{"compound": "C14 Mg2Y", "method": "DFT (PBEsol)", "cell parameter a [Å]": 6.005, "lattice parameter c [Å]": 9.736, "density ρ [g/cc]": 3.005, "⟨d_NN⟩ [Å]": 3.130, "shortest interatomic distance [Å]": 2.923, "observed": "a = 6.02, c = 9.74 Å (diffraction)"}
{"compound": "Ga3AlN4", "space_group": "P3m1", "system": "Cd-on-Al substitution (Cd_{Al}), under +3% of biaxial strain in the (0001) plane, 1 in 4", "method": "DFT (PBEsol)", "cell parameter a [Å]": 3.260, "lattice parameter c [Å]": 10.27, "average distance from the impurity site to the 4 nearest atoms [Å]": 2.175, "volume change per atom [%]": 1.368}